First-principles data

SevenNet-l3i5 (machine-learned potential) predicts that Ta₂NbWMo₂ (Cmm2, no. 35) (-1% biaxial strain in the (100) plane) has an energy relative to the unstrained cell of 2.454 meV/atom and a mean in-plane stress, positive in tension of -2.296 GPa.
PBEsol predicts that OsAl2 (Immm) has a magnetic moment of 0.00 μB per atom.
LAK gives Pb2ZrTiO6 (P4/mmm) a computed band gap of 2.20 eV.
PBEsol gives CdMnZnS3 (Imm2) (remark: not the ground state) an electron effective mass of 0.33 electron masses.
PBEsol predicts that NiTi₂ (Fm3̄m, no. 225) has a formation energy of 0.06 eV per atom. Measurements on NiTi2 (Fd-3m) find a formation enthalpy of -20 kcal/mol (298 K).
PBE+D3(BJ) gives Mo₄S₃Se₃Te₂ (Pm, no. 6) (-1% biaxial strain in the (001) plane) an energy relative to the unstrained cell of 2.931 meV/atom and a mean in-plane stress, positive in tension of -2.263 GPa.
PBEsol gives TiTaC₂ (P4/mmm, no. 123) a bulk modulus of 309 GPa.
r²SCAN+rVV10 predicts that a two-dimensional crystal of SnSb₂S₂Te₂ (+0.5% biaxial strain in its plane) (remark: doubtful) has an electron affinity of 4.18 eV.
HSEsol predicts that ordered Zr₀.₅Ti₀.₅O₂ (I4̄m2, no. 119) has a computed band gap of 3.73 eV. In the lab, Zr0.5Ti0.5O2 (alloy, Pbcn) shows a band gap of 3.65 eV (diffuse reflectance at room temperature).
PBE gives ordered In₀.₈Ga₀.₂Bi (I4̄m2, no. 119) a density of 6.721 g/cm³, a mean distance to the nearest neighbour of 2.922 Å, a lattice constant a of 4.800 Å, a lattice constant c of 33.75 Å and a mean distance from the Bi site to its 4 nearest neighbours of 2.935 Å.
r2SCAN gives VNb₂TaSe₈ (Cmmm, no. 65) (remark: doubtful: it includes the strain energy of another functional's geometry) a formation energy of -0.78 eV per atom.
r2SCAN predicts that a two-dimensional crystal of MoTe₂ has an electron affinity of 3.95 eV.
r²SCAN+rVV10 gives PbCaTi₂O₆ (P4/mmm, no. 123) (at 3 GPa) a volume of 11.5 Å³ per atom.
AM05 predicts that Fe₁₃Pt₃ (P4/mmm, no. 123) has a density of states within about 0.4 eV of the Fermi level of 0.838 states/eV per atom, a spin polarisation near the Fermi level of -37.45 % and a largest spin moment on one atom of 2.713 μB.
PBE predicts that K₂CuAs (Cmcm, no. 63) (at 4.5 GPa) has a volume of 24.7 Å³ per atom.
PBE gives Ta₂O₅ (Pmm2, no. 25) (-1.5% uniaxial strain along [100]) a lattice constant a of 3.808 Å, a lattice constant b of 7.404 Å, a lattice constant c of 6.259 Å, a density of 8.315 g/cm³, a mean distance to the nearest neighbour of 1.935 Å and a shortest distance from O to its first shell of neighbours of 1.918 Å. As measured, unstrained Ta2O5 (rhombic) has a density of 8.2 g/cm³.
GFN1-xTB (tight binding) gives W3MoSe8 (Pmm2) (+1.5% biaxial strain in the (010) plane) a hole mass (harmonic mean over directions) of 0.672 m_e, an energy relative to the unstrained cell of 5.041 meV/atom and a mean in-plane stress, positive in tension of 2.724 GPa.
LDA gives Ti₃Co₃GeSi₂ (P6̄2m, no. 189) (at 6 GPa) a volume of 12.1 Å³ per atom.
SCAN gives LiLaHfZrO₆ (I4̄, no. 82) a computed smallest direct gap of 4.344 eV.
PBE predicts that gamma-MgH₂ has a computed smallest direct gap of 3.796 eV.
r²SCAN+rVV10 gives SiGe (I-4m2) (remark: doubtful: it includes the strain energy of another functional's geometry) a formation energy of 0.42 eV per atom.
PBE gives Sn₂GeSiO₈ (Pmmm, no. 47) (+0.8% uniaxial strain along [100]) an electron effective mass of 0.19 electron masses.
r²SCAN+D3(BJ) gives zinc-blende CdS (F4̄3m, no. 216) a volume of 25.0 Å³ per atom. When CdS (F-43m) is measured, the volume is 24.81 Å³/atom (diffraction).
PBE gives ScGaAl₂O₆ (R3, no. 146) (+1.5% biaxial strain in the (0001) plane) a lowest optical phonon at the zone centre (negative if imaginary) of 177.6 cm⁻¹.
rigid-ion Morse (force field) predicts that MgCr2O4 (Cmc21) (+0.5% uniaxial strain along [001]) has an energy relative to the unstrained cell of 0.233 meV/atom and a uniaxial stress, positive in tension of 1.562 GPa.
PBEsol predicts that Pd₂NiSi₆ (I4/mmm, no. 139) has a bulk modulus of 146 GPa.
PBEsol gives Ba₃LaBi₂ (Immm, no. 71) a density of states within about 0.2 eV of the Fermi level of 1.050 states/eV per atom, a shear modulus (Hill average) of 15.04 GPa and a Young's modulus (Hill average) of 38.23 GPa.
SevenNet-l3i5 (machine-learned potential) gives Mn₂NiGaN (P4/mmm, no. 123) (+5.4% shear strain between [001] and [100]) an energy relative to the unstrained cell of 3.408 meV/atom and a shear stress of 1.872 GPa.
PBE predicts that WGeSi (Cmcm, no. 63) (remark: doubtful) has a density of states within about 0.2 eV of the Fermi level of 0.144 states/eV per atom.
PBE gives Co₂NiC (I4̄2m, no. 121) a largest spin moment on one atom of 1.450 μB.
SevenNet-l3i5 (machine-learned potential) gives W₄TiCN₄ (P3m1, no. 156) a volume of 10.3 Å³ per atom.
PBEsol predicts that W3MoS8 (P-6m2) (at 2 GPa) has a computed band gap of 0.65 eV. In the lab, Mo0.25W0.75S2 (alloy, P63/mmc) shows a band gap of 2.27 eV (1 layer, 300 K, scanning tunnelling spectroscopy).